First-principles data

r²SCAN run on NbMoSi4 (P6_222) finished: density = 5.99 g/cm^3, E_compound − E_competing phases = 28 meV atom⁻¹, E_coh per atom = 5.60 eV per atom, electronic DOS g(EF) = 0.25 per eV per atom
r2SCAN+U run on Rb2AgCrCl6 (P-3m1) finished: volume = 28.2 Å^3/atom
r2SCAN+rVV10 run on Pb4SeBr6 (Imm2) finished: formation energy from the elements = -0.96 eV per atom
r²SCAN run on VFe3 (Immm) finished: site magnetic moment (max.) = 2.63 μ_B, spontaneous magnetization = 1.34 T, magnitude of the spin polarisation P at the Fermi energy = 1 %
r2SCAN+rVV10 run on cesium nitrite (Imm2) finished: formation energy from the elements = -1.01 eV per atom [lab value: CsNO2 (Pm-3m): formation enthalpy -85 kcal/mol (298 K)]
r2SCAN+U+rVV10 run on CaMnBr4 (Fdd2) finished: magnetic moment = 0.00 μB/atom
r2SCAN+rVV10 run on NiCoTc2O6 (R-3) finished: magnetic moment = 0.10 μB/atom
r²SCAN run on LiBeB (P2_1/m) finished: density = 1.40 g/cm^3, E_compound − E_competing phases = 25 meV atom⁻¹, E_coh per atom = 3.99 eV per atom, electronic DOS g(EF) = 0.10 per eV per atom
the free ion's multiplets run on scheelite ytterbium arsenate finished: effective magnetic moment of the free f ion at 300 K = 4.5 μ_B
PBE run on Re3S2Cl5 (R3), spin polarization neglected finished: volume = 32.0 Å^3/atom
r2SCAN+U run on MgNiTc2O6 (R3) finished: density = 5.90 g/cm^3, E_compound − E_competing phases = 22 meV atom⁻¹
GW (G0W0 from r2SCAN) run on zinc monoarsenide (Pbca) finished: calculated bandgap energy = 0.87 eV [lab value: band gap 0.9 eV (diffuse reflectance)]
r2SCAN+rVV10 run on LiLa2FeO6 (R-3) finished: site magnetic moment (max.) = 2.35 μ_B, spontaneous magnetization = 0.00 T, energy change from FM to the most stable non-FM ordering = -13 meV per magnetic atom
r2SCAN+rVV10 run on Tl4CaTe3 (I4/mcm) finished: density = 8.10 g/cm^3, E_coh per atom = 3.12 eV per atom
r²SCAN run on TaVTc2 (Fm-3m) finished: volume = 14.8 Å^3/atom
r2SCAN+rVV10 run on TlInO2Cl2 (Pmm2) finished: proportion of oxygen p states at the valence band edge = 84 %
r²SCAN run on Ba3CdN (Cmcm) finished: site magnetic moment (max.) = 0.33 μ_B, spontaneous magnetization = 0.00 T, magnitude of the spin polarisation P at the Fermi energy = 0.0 %, energy change from FM to the most stable non-FM ordering = -26.3 meV per magnetic atom
PBE run on ZnF2 (P3121) finished: density = 2.97 g/cm^3, E_compound − E_competing phases = 84 meV atom⁻¹, E_coh per atom = 3.35 eV per atom [lab value: ZnF2 (P42/mnm): cohesive energy 244.8 kcal/mol; ZnF2 (tetragonal, P42/mnm): density 4.9 g/cm³]
PBEsol run on Nb3CN2 (P63/mcm), compare: mixture finished: GGA-PBEsol atomic volume = 10.59 Å^3/atom, E_form at the PBEsol level = -1.081 eV per atom
r²SCAN run on CaB2C2 (I4/mcm), no spin finished: formation energy from the elements = -0.43 eV per atom
r²SCAN run on Sr2YTaO6 (I4/m) finished: calculated bandgap energy = 4.45 eV [lab value: Sr2YTaO6 (P21/c): optical gap 4.7 eV (at room temperature, from the onset of optical absorption)]
r²SCAN run on Ba2ZrO3F2 (P4/nmm) finished: formation energy from the elements = -3.72 eV per atom
r2SCAN+rVV10 run on silver monofluoride (P6_3/mmc) finished: density = 7.66 g/cm^3, E_compound − E_competing phases = -23 meV atom⁻¹, E_coh per atom = 3.20 eV per atom [lab value: AgF (Fm-3m): density 7.076 g/cm³ (293 K), cohesive energy 571 kJ/mol (heats of formation)]
PBE run on TiTa4O5 (C2/m) finished: volume = 11.8 Å^3/atom
r2SCANh run on HfTi2O6 (C2/m) finished: formation energy from the elements = -3.30 eV per atom
r2SCAN+rVV10 run on Ag2HgO2 (P4_32_12) finished: density = 9.51 g/cm^3, E_compound − E_competing phases = -16 meV atom⁻¹, E_coh per atom = 2.85 eV per atom
r2SCAN+rVV10 run on Pb2(BO3)Br (P321) finished: density = 6.46 g/cm^3, E_compound − E_competing phases = -4 meV atom⁻¹, E_coh per atom = 5.01 eV per atom
the Bethe-Salpeter equation (on r2SCAN's bands) run on calcite-type aluminum orthoborate finished: BSE-calculated electron–hole binding energy of the lowest-lying spin-singlet exciton = 1.392 eV, E(first bright exciton) − E(S1) = 696 meV, total oscillator strength of the lowest bright exciton = 2.67 per nm³, first bright exciton's oscillator strength in its most strongly absorbed polarisation = 4.0 per nm³, singlet–triplet energy gap ΔEST = 244.9 meV
PET-OMat, by classical dynamics run on NpCoB4 (Pbam), temperature: 1600 finished: mean linear thermal expansion coefficient from 300 to 1600 K by molecular dynamics with a universal interatomic potential = 10.9 10⁻⁶/K
r2SCAN+U run on CsCr2F5 (C2/m) finished: formation energy from the elements = -2.80 eV per atom
HSE06+D3 run on RbAuCO3 (Cmmm) finished: magnetic moment = 0.00 μB/atom
r2SCAN+U+rVV10 run on Fe3O2Br5 (C2/m) finished: site magnetic moment (max.) = 3.50 μ_B, spontaneous magnetization = 0.00 T, energy change from FM to the most stable non-FM ordering = -268.7 meV per magnetic atom